CuPt-ordered GaAlAs2 (space group R3m) was studied in a calculation of effective masses (r2SCAN on HSE06's structure, without spin-orbit coupling), where its separation ΔE between the top valence band and the next lower band at the hole band edge equals 0.00 eV.
Ti2Pt3 (space group Cmcm, #63) was studied in r2SCAN, where its E_form equals -1.00 eV atom⁻¹.
Within r2SCAN, the Mg3SeS2 (33-1) surface (space group Cc, #9) is found to have a γ_surf of 0.63 J m-2.
Bi12HfO20 (space group I23, #197) was studied in r2SCANh, where its calculated band gap equals 3.45 eV.
Within r2SCAN+U, Li4Ni3Mn(PO4)4 (space group Pm, #6) (remark: without LO-TO splitting) is found to have a highest Γ-point phonon frequency of 1137 cm⁻¹.
Sr4PdO6 (space group R-3c, #167) was studied in G0W0 with spin-orbit coupling, where its calculated band gap equals 3.71 eV.
GaSi2Sb (space group I-42d, #122) (temperature: 300, mass of: Si, mass: 72.6) was studied in Boltzmann equation in r2SCAN+rVV10, with Si's mass set to 72.6, where its share of κ_lat due to interband phonon tunnelling at 300 K (r2SCAN, Boltzmann equation, mass substitution on one element) equals 0.74 %, its four-phonon scattering fraction for heat-carrying modes at 300 K from the Boltzmann transport equation with r2SCAN and an altered atomic mass for one element equals 8.1 %, its phonon mean free path at 50% cumulative lattice thermal conductivity at 300 K (BTE, r2SCAN, one element's mass changed) equals 247.3 nm, its κph,a (300 K, r2SCAN BTE, modified mass for one atomic species) equals 29.89 W m-1 K-1, its b-direction κph at 300 K from the Peierls–Boltzmann equation at the r²SCAN level, with one element assigned a different atomic mass equals 29.89 W m-1 K-1 and its lattice thermal conductivity along the c axis at 300 K (BTE, r2SCAN, one element's mass modified) equals 28.07 W m-1 K-1.
Within anisotropic Eliashberg theory in r2SCAN, V3Cr2B6 (space group Cmmm, #65) is found to have an anisotropic Eliashberg Tc (r2SCAN) of 0.8 K.
Within r2SCAN+rVV10, Cs2Pd3S4 (space group Fmmm) is found to have a mean atomic volume of 25.9 Å³ per atom. Measurements on Cs2Pd3S4 (C2/m) find a volume of 25.94 Å³/atom (diffraction).
Within r2SCAN+rVV10, monoclinic SrAl2O4 is found to have a mean atomic volume of 13.5 Å³ per atom. When it is measured, the volume is 13.71 Å³/atom (diffraction).
Within r2SCAN+rVV10, SrLu2Se4 (space group Pnma, #62) is found to have an electron DOS mass of 0.52 m_e, a hole density-of-states effective mass of 1.07 m_e, a minimum energy separation to the next conduction band for states near the CBM of 0.29 eV, a smallest principal value of the conduction-band effective mass tensor of 0.24 m_e, a m*e along the heaviest axis of 1.01 m_e and an energy separation between the CBM and the opposite-spin conduction band edge of 0.00 eV.
Sr5W3O14 (space group Cc) was studied in r2SCAN with the gap of HSE06, with independent particles, where its n_max at 532 nm equals 2.14.
CrNbO4 (space group C2/m, #12) was studied in r2SCAN+U, where its bulk elastic modulus equals 179 GPa. In the lab, CrNbO4 (alloy, P42/mnm) shows a bulk modulus of 180 GPa.
Pm2AgHg (space group Fm-3m, #225) was studied in r2SCAN+rVV10 (remark: 4f moments left out), where its net spin moment equals 0.00 μB/atom.
CaCu2O2 (space group I41/amd) was studied in r2SCAN, where its volumetric mass density equals 5.07 g cm⁻³, its energy above the lowest-energy combination of other phases equals 71 meV atom⁻¹ and its cohesive energy of the solid equals 4.65 eV atom⁻¹.
Hg3BeS4 (space group I-42m, #121) was studied in r2SCAN with independent particles and HSE06's gap, where its spread of the absorption onset energy E_onset between polarisations equals 0.15 eV and its ε∞ (IPA) equals 7.20.